[r²SCAN] wurtzite BP in P63mc, +0.8% uniaxial strain along [0001]: volume per atom = 12 Å^3/atom [measured: unstrained BP (F-43m): volume = 11.77 Å³/atom (diffraction)]
[r²SCAN] CuMgO2 in Cmme, -3% strain applied along the [010] axis: volume per atom = 9 Å^3/atom
[GGA-PBEsol] Cr2V in Fd-3m: volume per atom = 12 Å^3/atom
[r²SCAN] FeHf2Mn3 in R-3m, +1% strain applied along the [0001] axis (remark: doubtful): volume per atom = 14 Å^3/atom
[r²SCAN] ScAgO2 in P63/mmc, -0.5% biaxial strain in the (0001) plane: volume per atom = 14 Å^3/atom
[LDA] Ga2SSe2 in Cm: volume per atom = 21 Å^3/atom
[MACE-MPA-0 (machine-learned potential)] IrPt4 in I4/m, -2% uniaxial strain along [110]: volume per atom = 15 Å^3/atom
[GAM] CdHg2ZnTeS3 in Amm2: volume per atom = 28 Å^3/atom
[PET-OMAD-S (machine-learned potential)] Ba2BeN2 in I4/mmm: volume per atom = 20 Å^3/atom
[r²SCAN] kesterite AgCuS4SnZn: volume per atom = 21 Å^3/atom
[r²SCAN] α′-CoFe: volume per atom = 11 Å^3/atom [measured: volume = 11.66 Å³/atom (diffraction)]
[GGA-PBEsol] AlHfNiPd in F-43m: volume per atom = 15 Å^3/atom
[HSE06] Ru5Ta in Cmmm: volume per atom = 14 Å^3/atom
[r²SCAN] sodium thiophosphate in Pmn2_1: volume per atom = 26 Å^3/atom [measured: Na3PS4 (P-421c): volume = 21.44 Å³/atom (300 K, diffraction)]
[HSE06] Cs2K2Cd4AsP3 in Cm, at 2 GPa: volume per atom = 29 Å^3/atom
[r²SCAN+rVV10+SOC] Bi2Pb3S6 in R-3m: volume per atom = 26 Å^3/atom [measured: Bi2Pb3S6 (Cmcm): volume = 25.89 Å³/atom (diffraction)]